Calculated properties

Task: estimate the DFT-r2SCAN result for B4 MgO.
Answer: computed band gap 4.22 eV
When MgO (Fm-3m) is measured, the band gap is 7.8 eV.

Q: What does DFT-r2SCAN give for Zr4IrAg [P4/mmm]?
A: The computed band gap is 0.00 eV.

Q: What does DFT-HSE06 give for KAgMgBr4 [P21/m, no. 11]?
A: The computed band gap is 4.21 eV.

Task: estimate the r²SCAN+rVV10 result for Ca6RhSb2 [P-62m].
Answer: computed band gap 0.00 eV

Task: estimate the DFT-HSE06 result for C14H12BrNO4 [C2].
Answer: computed band gap 4.58 eV

Task: estimate the DFT-HSE06 result for edgarbaileyite (Hg6Si2O7).
Answer: computed band gap 2.36 eV

Q: What does r²SCAN+rVV10 give for PbLaBr5 [P21/m]?
A: The computed band gap is 3.25 eV.

Q: What does r²SCAN+rVV10 give for Cs3Pu3SnS8 [R-3m]?
A: The computed band gap is 0.00 eV.

Task: estimate the r²SCAN+rVV10 result for Cu(NH3)2CO3 [P21/c, no. 14].
Answer: computed band gap 1.70 eV

Q: What does DFT-HSE06 give for TlCaInCl6 [P-31c, no. 163]?
A: The computed band gap is 4.21 eV.

Q: What does r²SCAN+rVV10 give for KPmTe4 [P4/nbm, no. 125] (remark: 4f levels left out)?
A: The computed band gap is 0.41 eV.

Q: What does r²SCAN+rVV10 give for Tl3Sc2InTe6 [C2/m]?
A: The computed band gap is 0.00 eV.

Q: What does DFT-r2SCAN give for Ag5PdSe5 [C2/m, no. 12]?
A: The computed band gap is 0.00 eV.

Task: estimate the DFT-HSE06 result for Rb2AgBrCl6 [I4/mmm, no. 139].
Answer: computed band gap 0.73 eV

Q: What does DFT-r2SCAN give for La4AgZn2Al [R-3m, no. 166]?
A: The computed band gap is 0.00 eV.

Task: estimate the DFT-HSE06 result for Mn3Cr2Si3O12 [Ia-3d, no. 230].
Answer: computed band gap 4.60 eV

Task: estimate the DFT-HSE06 result for AgZrSnS4 [Imma].
Answer: computed band gap 0.00 eV

Q: What does DFT-HSE06 give for Ti13O22 [P-1, no. 2]?
A: The computed band gap is 1.43 eV.

Task: estimate the DFT-HSE06 result for Li3UN3 [Pm-3m, no. 221].
Answer: computed band gap 1.01 eV

Q: What does DFT-r2SCAN give for BaCu2Sb2 [C2/m]?
A: The computed band gap is 0.00 eV.

Q: What does DFT-HSE06 give for Cs2FeSe2 [Ibam, no. 72]?
A: The computed band gap is 2.62 eV.

Q: What does DFT-HSE06 give for Rb3DyTm2Te6 [C2/m, no. 12] (remark: 4f levels left out)?
A: The computed band gap is 1.97 eV.

Q: What does DFT-r2SCAN give for Cs3Ca2HgF9 [P-3m1, no. 164]?
A: The computed band gap is 4.41 eV.

Task: estimate the DFT-HSE06 result for Rb5US5 [C2/m, no. 12].
Answer: computed band gap 2.51 eV

Q: What does DFT-r2SCAN give for Sr3Pt8Bi [R3m]?
A: The computed band gap is 0.00 eV.

Q: What does r²SCAN+rVV10 give for FrTbCdSe3 [Cmcm] (remark: 4f levels left out)?
A: The computed band gap is 2.51 eV.

Q: What does r²SCAN+rVV10 give for LaPuBr5 [P21/m]?
A: The computed band gap is 0.19 eV.

Q: What does DFT-HSE06 give for Li4TaNb3O12 [R3, no. 146]?
A: The computed band gap is 5.04 eV.
In the lab, LiNb0.75Ta0.25O3 (alloy, R3c) shows a band gap of 4.1 eV (diffuse reflectance).

Task: estimate the r²SCAN+rVV10 result for LiAt·H2O [Pmma, no. 51].
Answer: computed band gap 3.11 eV

Task: estimate the DFT-HSE06 result for FrFePO4·6H2O [Imm2, no. 44].
Answer: computed band gap 3.58 eV

Task: estimate the DFT-HSE06 result for RbSm2Ag3Se5 [Cmcm, no. 63] (remark: 4f levels left out).
Answer: computed band gap 1.99 eV

Q: What does r²SCAN+rVV10 give for LaZn3Sb3 [P63/mmc, no. 194]?
A: The computed band gap is 0.12 eV.